DFT results

| Crystal | Symmetry | Case | Functional | Remark | Result | measured |
|---|---|---|---|---|---|---|
| Ti4Pt7Ge6 | Im-3m | at 2.5 GPa | LAK | - | DOS near E$_{F}$ (about ±0.4 eV) 0.502 states/eV per atom; spin polarisation near the Fermi level 43.47 %; maximum spin magnetic moment on a single atom 1.121 μB | - |
| ScAl$_{3}$S$_{4}$F$_{4}$ | No. 156 | - | SevenNet-0+D3(BJ) (machine-learned potential) | - | modulus of rigidity (Hill average) 13.67 GPa; Young's modulus (Voigt–Reuss–Hill average) 35.53 GPa; second-order elastic constant C$_{11}$ 64.65 GPa; second-order elastic constant C$_{12}$ 26.44 GPa; second-order elastic constant C$_{13}$ 15.52 GPa; second-order elastic constant C$_{33}$ 36.31 GPa | - |
| TiMnCo$_{6}$ | No. 123 | - | PBEsol+DMFT | - | max. long-lived d moment (PM state) 1.229 μB; highest instantaneous on-site magnetic moment of the d electrons 2.376 μB; mass enhancement m*/m 1.829 | - |
| LaSO | Cmce | -2.4% biaxial strain in the (010) plane | r²SCAN | - | a-axis length 12.94 Å; lattice constant b 6.052 Å; unit-cell parameter c 5.797 Å; calculated density 5.473 g/cm^3; ⟨d$_{NN}$⟩ 2.273 Å; minimum distance from S to its nearest neighbors 2.083 Å | LaSO (Cmce): a = 13.215, b = 5.943, c = 5.938 Å (diffraction, on the paper's own axes) |
| Cr$_{3}$Al$_{2}$B$_{2}$ | No. 65 | - | r²SCAN | not the ground state | DOS near E$_{F}$ (about ±0.2 eV) 0.352 states/eV per atom; spin polarisation near the Fermi level -60.07 %; maximum spin magnetic moment on a single atom 2.584 μB | - |
| hexagonal ZnTe | No. 186 | biaxial ε$_{∥}$ = -3%, (11$\bar{2}$0) plane | HSEsol | - | calculated smallest valence-to-conduction band gap at the same k-point 2.034 eV | ZnTe (P63mc): band gap 2.3 eV (nanostructure, micro-photoluminescence of single nanowires at room temperature) |
| C$_{4}$H$_{10}$O | No. 1 | pressure: 1.5 GPa | rVV10 | without LO-TO splitting | top zone-centre optical mode 3239 1/cm | - |
| α-MoB | - | pressure: 2 GPa | r2SCAN+SOC | - | atomic volume 10.2 Å3/atom | MoB (I41/amd) at ambient pressure: volume 10.23 Å³/atom (diffraction) |
| CaVMnP$_{2}$ | No. 119 | - | PBEsol | doubtful | spin polarisation near the Fermi level -12.82 % | - |
| Li3Mg | Fm-3m | - | PET-OMat-S (machine-learned potential) | - | modulus of rigidity (Hill average) 6.68 GPa; Young's modulus (Voigt–Reuss–Hill average) 17.87 GPa; second-order elastic constant C$_{11}$ 21.48 GPa; second-order elastic constant C$_{12}$ 16.79 GPa; second-order elastic constant C$_{44}$ 13.01 GPa; Hill-averaged Poisson ratio 0.338 | - |
| Mn$_{2}$CoPb | No. 216 | - | r²SCAN | - | calculated density 9.908 g/cm^3; ⟨d$_{NN}$⟩ 2.735 Å; a-axis length 6.317 Å; average distance from the Pb site to its 8 nearest neighbors 2.735 Å | - |
| PtPdNi$_{2}$SiGe$_{3}$ | No. 6 | -2.4% strain applied along the [001] axis | optB88-vdW | - | atomic volume 15.1 Å3/atom | - |
| Ni$_{7}$Sn | No. 187 | - | SevenNet-0 (machine-learned potential) | - | formation energy -0.06 eV atom⁻¹ | - |
| ordered In$_{0.25}$Ga$_{0.75}$N | No. 160 | with the lattice vectors of InAl$_{3}$N$_{4}$ | r²SCAN | - | ⟨d$_{NN}$⟩ 1.923 Å; average distance from the Ga site to its 4 nearest neighbors 1.931 Å | - |
| Pt$_{5}$SnSb | No. 123 | pressure: 3 GPa | PBEsol | - | DOS near E$_{F}$ (about ±0.2 eV) 0.424 states/eV per atom | - |
| RuPt$_{2}$AgCu$_{4}$ | No. 166 | - | SevenNet-0 (machine-learned potential) | without LO-TO splitting | top zone-centre optical mode 201 1/cm | - |
| ScSn$_{2}$TaO$_{6}$ | No. 225 | - | SCAN | - | electron effective mass m* 0.27 m_e | - |
| Cr2B3 | Cmcm | +2.4% shear strain between [100] and [001] | PET-OMat-S (machine-learned potential) | - | strain energy 2.855 meV atom⁻¹; σ$_{shear}$ 4.836 GPa | - |
| In2Al3AsBi4 | R3m | - | PET-MAD-S 1.6 (machine-learned potential) | - | atomic volume 32.6 Å3/atom | - |
| InRu$_{2}$P | No. 63 | - | PBEsol | - | atomic volume 15.0 Å3/atom | - |
| LaRu$_{2}$FeO$_{6}$ | No. 146 | biaxial ε$_{∥}$ = -1.2%, (0001) plane | r²SCAN | - | atomic volume 11.6 Å3/atom | - |
| 1T-CrTe$_{2}$ | - | - | rev-vdW-DF2 | - | atomic volume 25.2 Å3/atom | - |
| Mn$_{2}$P$_{2}$O$_{7}$ | No. 12 | with the lattice vectors of Co$_{2}$P$_{2}$O$_{7}$ | HSE06+BSE | - | E$_{b}$ (lowest direct exciton) 0.866 eV; refractive index at 589 nm including excitonic effects 1.718 | unstrained Mn2P2O7 (C2/m): refractive index 1.695 (at 589 nm) |
| SrAg$_{2}$Al$_{3}$ | No. 191 | - | r²SCAN | - | second-order elastic constant C$_{33}$ 160.5 GPa; second-order elastic constant C$_{44}$ 53.82 GPa; Hill-averaged Poisson ratio 0.229; longitudinal sound velocity v$_{l}$ (polycrystalline) 5.204 km/s; polycrystalline shear wave velocity 3.086 km/s; Debye temperature (elastic) 373.9 K | - |